| compound | symmetry | functional | result | experiment |
|---|---|---|---|---|
| Y-Pb compound Y₅Pb₃ | P6₃/mcm, no. 193 | vdW-DF-cx | lattice constant a 8.961 Å; lattice constant c 6.553 Å | - |
| P-phase NaNbO3 | Pbcm | SCAN | lattice constant a 5.484 Å; lattice constant b 5.566 Å; lattice constant c 15.401 Å | a = 5.514, b = 5.562, c = 15.55 Å (diffraction, on the paper's own axes) |
| half-Heusler ZrCoSb | - | vdW-DF2 | lattice constant a 6.253 Å | a = 6.068 Å (MgAgAs type (half-Heusler)) |
| cubic Rb₂TeI₆ | - | HSE06 hybrid DFT | lattice constant a 11.829 Å | - |